Computed values

PET-OMAD-S (machine-learned potential) run on CdHgTe2 in P-6m2 (remark: doubtful: it relaxed to a cell whose proportions differ from the given one's by over 8%) finished: cell volume per atom = 32.8 A^3/atom
PBE run on tetragonal LiLaBi2O7 in I-4m2, tetragonal finished: cell volume per atom = 16.3 A^3/atom
PBE+D3(BJ) run on trigonal ordered Hf0.2Ti0.8Se2 in P-3m1, trigonal, under biaxial strain of +0.75% in the (0001) plane finished: cell volume per atom = 21.5 A^3/atom
PBEsol run on trigonal TiCrAlC in P3m1, trigonal, under 6 GPa finished: cell volume per atom = 11.7 A^3/atom
Tersoff (force field) run on hexagonal-diamond Ge in P6_3/mmc, hexagonal, under biaxial strain of +1.2% in the (10-10) plane finished: cell volume per atom = 23.0 A^3/atom [observed: unstrained Ge (Fd-3m): volume 22.64 Å³/atom (298 K, diffraction)]
PBEsol run on triclinic Na2H6SeSO10 in P1, triclinic finished: cell volume per atom = 11.2 A^3/atom
EAM (force field) run on orthorhombic CoFe in Cmmm, orthorhombic finished: cell volume per atom = 11.4 A^3/atom [observed: CoFe (Pm-3m): volume 11.66 Å³/atom (diffraction)]
PET-OMat-S (machine-learned potential) run on LiLaBi2 in P4/nmm, -0.75% uniaxial strain along [110] finished: cell volume per atom = 28.7 A^3/atom
PBE+D3(BJ) run on rhombohedral BiGaSe2Te in R3m, rhombohedral finished: cell volume per atom = 26.0 A^3/atom
SevenNet-l3i5 (machine-learned potential) run on tetragonal CuInO2 in P4mm, tetragonal, under 6 GPa finished: cell volume per atom = 12.2 A^3/atom [observed: CuInO2 (R-3m) at ambient pressure: volume 13.60 Å³/atom (diffraction)]
PET-OMat-S (machine-learned potential) run on orthorhombic Co3Pd in Imm2, orthorhombic, under biaxial strain of -1.2% in the (010) plane finished: cell volume per atom = 11.9 A^3/atom
PET-OMat-S (machine-learned potential) run on trigonal ordered ZnS0.5Te0.5 in P3m1, trigonal, under biaxial strain of -0.75% in the (11-20) plane finished: cell volume per atom = 24.6 A^3/atom
PET-MAD-S 1.6 (machine-learned potential) run on hexagonal Nb4P2O in P-6m2, hexagonal, under 4 GPa finished: cell volume per atom = 15.4 A^3/atom
PET-OMat-S (machine-learned potential) run on CoNi2WO6 in R3, at 6 GPa finished: cell volume per atom = 10.4 A^3/atom
PBE run on monoclinic SnGe2O6 in C2, monoclinic, under biaxial strain of -1% in the (010) plane finished: cell volume per atom = 15.4 A^3/atom
PBE run on LiNbSO in Imm2 finished: cell volume per atom = 15.8 A^3/atom
rigid-ion Morse (force field) run on monoclinic TiSi2O6 in C2, monoclinic, under biaxial strain of +1.5% in the (001) plane finished: cell volume per atom = 14.8 A^3/atom
PET-OMat-S (machine-learned potential) run on gamma-Fe2SiO4 in Fd-3m, cubic finished: cell volume per atom = 10.3 A^3/atom [observed: volume 9.98 Å³/atom (296 K, diffraction)]
Stillinger-Weber (force field) run on tetragonal ordered Cd0.2Zn0.8Se in I-4m2, tetragonal, under biaxial strain of -1.2% in the (001) plane finished: cell volume per atom = 23.4 A^3/atom
PBEsol run on tetragonal WMoRuO9 in P4mm, tetragonal, under biaxial strain of +2% in the (110) plane finished: cell volume per atom = 13.7 A^3/atom
SevenNet-0 (machine-learned potential) run on rhombohedral PbCdSe2 in R-3m, rhombohedral finished: cell volume per atom = 26.6 A^3/atom
PBE run on hexagonal LaNi5Sn in P6_3/mmc, hexagonal finished: cell volume per atom = 15.0 A^3/atom
PBEsol run on tetragonal Li2TiGeO5 in P4/nmm, tetragonal finished: cell volume per atom = 10.7 A^3/atom
PBEsol run on hexagonal ZrWN2 in P-6m2, hexagonal finished: cell volume per atom = 10.9 A^3/atom
LDA run on TiSiO4 in Cmmm, +3% biaxial strain in the (001) plane finished: cell volume per atom = 9.3 A^3/atom
SevenNet-0 (machine-learned potential) run on hexagonal BiGaO3 in P6_3/mmc, hexagonal finished: cell volume per atom = 13.8 A^3/atom
PBEsol run on monoclinic TiSn2Si3O12 in P2, monoclinic, under biaxial strain of +1% in the (100) plane finished: cell volume per atom = 15.4 A^3/atom
PBE run on hexagonal ordered W0.5Mo0.5Co3 in P-6m2, hexagonal, +2% uniaxial strain parallel to [11-20] finished: cell volume per atom = 11.6 A^3/atom
CHGNet 0.3.0+D3(BJ) (machine-learned potential) run on TiSn2S6 in P-3m1 finished: cell volume per atom = 21.0 A^3/atom
rev-vdW-DF2 run on rhombohedral Zn3CS in R32, rhombohedral finished: cell volume per atom = 16.0 A^3/atom
MACE-MPA-0+D3(BJ) (machine-learned potential) run on monoclinic YScHf2O7 in C2, monoclinic finished: cell volume per atom = 15.2 A^3/atom
RPBE run on LiInO2 in I41/amd, +2.4% biaxial strain in the (001) plane finished: cell volume per atom = 12.0 A^3/atom